crystal & symmetry & system & experimental value & functional & remark & result \\
\hline
N2 Si1 Zn1 & P-6m2, No. 187 & - & - & PBE & - & average DOS within approximately ±0.2 eV of the Fermi level 0.274 states/eV per atom; average band velocity magnitude at EF 5.268 10⁵ m/s \\
S1 Se1 Sn1 & - & two-dimensional crystal & - & WC & - & calculated VBM–CBM gap 0.96 eV \\
Al1 Ga1 In2 O6 & Cm, No. 8 & under +6.75% shear between [100] and [010] & - & PBE & - & hole effective mass mh* harmonically averaged over directions 2.559 m_e \\
As1 Ta1 & I4_1md, No. 109 & (001) plane strained biaxially by -2.25% & - & LDA & - & lowest zone-centre optic mode frequency (negative when imaginary) 129.1 cm^-1 \\
W3NbS5Se3 & P3m1 & - & - & rev-vdW-DF2 & - & average DOS within approximately ±0.4 eV of the Fermi level 0.222 states/eV per atom \\
O4 Pt1 W1 & Cmmm, No. 65 & - & - & PBEsol & - & average DOS within approximately ±0.2 eV of the Fermi level 0.387 states/eV per atom \\
Sb2 Te3 & R-3m, No. 166 & - & density = 6.44 g/cm³ (tetradymite), a = 4.25, c = 30.48 Å (hexagonal) & PBE+D3(BJ) & - & density ρ 6.638 g/cm3; nearest-neighbor distance averaged over all atoms 3.036 Å; lattice parameter a 4.277 Å; unit-cell edge length c 29.67 Å; mean distance d_avg of the 6 nearest atoms from the Sb site 3.079 Å \\
O2 Sn1 & P6_222, No. 180 & - & O2 Sn1 (P42/mnm): band gap = 3.6 eV (300 K, optical) & HSE06@PBE & - & calculated minimum direct band gap 3.908 eV \\
CsBiNb2O7 & P4/mmm & - & - & PBEsol & - & lattice parameter a 3.872 Å; unit-cell edge length c 11.28 Å; density ρ 6.282 g/cm3; nearest-neighbor distance averaged over all atoms 2.102 Å \\
F12 Ni3 Rb4 Zn1 & Im-3m, No. 229 & - & - & r2SCAN & - & total magnetic moment per atom 0.10 μB/atom \\
I2 Mg1 & R-3m, No. 166 & - & - & GW (G₀W₀@PBE) & - & calculated minimum direct band gap 5.328 eV \\
Lu2Si2O7 & Fd-3m & - & - & MS2 & - & conduction-band effective mass 1.18 m_e \\
Mg1 Pb3 S2 Se2 & Cm, No. 8 & - & - & HSE06@PBE & - & calculated VBM–CBM gap 1.00 eV \\
Co1 Ir1 Mn2 & C2/m, No. 12 & - & - & LDA (VWN) & not the ground state; doubtful & total magnetic moment per atom 0.00 μB/atom \\
Mg2SiO4 & P-3m1 & +1.5% biaxial strain in the (10-10) plane & unstrained Mg2SiO4 (olivine, Pnma): density = 3.22 g/cm³ & PBEsol & - & unit-cell edge length c 4.862 Å; density ρ 3.126 g/cm3; nearest-neighbor distance averaged over all atoms 1.779 Å; shortest Mg–X distance (X in the first shell) 2.067 Å; longest center-to-vertex distance in the Mg coordination polyhedron 2.252 Å; lattice strain Δd/d0 of the (10-10) planes -1.123 % \\
Al1 Ga2 P2 Sb1 & P3m1, No. 156 & - & - & r2SCAN & - & bulk modulus B0 74 GPa \\
Cu1 Ge1 In2 O6 & P-6m2, No. 187 & - & - & AM05 & - & maximum local spin moment 0.000 Bohr magnetons \\
Li2MgSb2O7 & I4/mmm & - & - & r²SCAN+rVV10 & - & calculated minimum direct band gap 2.295 eV \\
Au1 Ga1 I1 N1 & R3m, No. 160 & - & - & rSCAN & doubtful & average band velocity magnitude at EF 6.950 10⁵ m/s \\
As1 Fe1 & F-43m, No. 216 & - & - & optB88-vdW & without LO-TO splitting & highest Γ-point phonon frequency 321 cm^-1 \\
TaNb & P21/m & - & - & PBE & - & volume 18.2 Å³ per atom \\
In2 Ir3 Li1 Mg2 & P-4m2, No. 115 & - & - & PBE & - & density ρ 10.96 g/cm3; nearest-neighbor distance averaged over all atoms 2.753 Å; lattice parameter a 4.541 Å; unit-cell edge length c 6.332 Å; mean distance d_avg of the 8 nearest atoms from the Ir site 2.764 Å \\
Zn2NF & P-4m2 & at 5 GPa & - & PBEsol & doubtful & unit-cell edge length c 5.361 Å; nearest-neighbor distance averaged over all atoms 1.977 Å \\
Cu1 Fe1 La4 O8 & Cmmm, No. 65 & (010) plane strained biaxially by +0.8% & - & PBEsol & - & volume 14.2 Å³ per atom \\
Al9 Cd1 Mn1 Mo1 & P-6m2, No. 187 & - & - & PBE & - & density ρ 4.230 g/cm3; nearest-neighbor distance averaged over all atoms 2.637 Å; lattice parameter a 8.773 Å; unit-cell edge length c 2.982 Å; mean distance d_avg of the 9 nearest atoms from the Mn site 2.586 Å \\
TeCrO6 & Pm & - & - & PBE+D3(BJ) & - & conduction-band effective mass 0.96 m_e \\
Bi1 Na1 O6 Zr2 & R3, No. 146 & - & - & PBEsol & - & εs 33.6 \\
Cu3 Se2 & P-42_1m, No. 113 & (001) plane strained biaxially by +2% & unstrained Cu3 Se2 (P-421m): volume = 17.54 Å³/atom (diffraction) & r2SCAN & - & volume 17.6 Å³ per atom \\
Al2 In1 O6 Sc1 & P-3m1, No. 164 & at 6 GPa & - & PBEsol & - & volume change -2.765 % \\
Hf1 Si1 Te1 & - & two-dimensional crystal, under an in-plane biaxial strain of +1% & - & PBEsol & without LO-TO splitting & highest Γ-point phonon frequency 320 cm^-1 \\
In1 Sn4 & Ccce, No. 68 & - & - & TPSS & - & average DOS within approximately ±0.2 eV of the Fermi level 0.520 states/eV per atom \\
Pt3 Se5 Te1 & P31m, No. 157 & +3% [11-20] uniaxial strain & - & LDA & - & average DOS within approximately ±0.2 eV of the Fermi level 0.297 states/eV per atom \\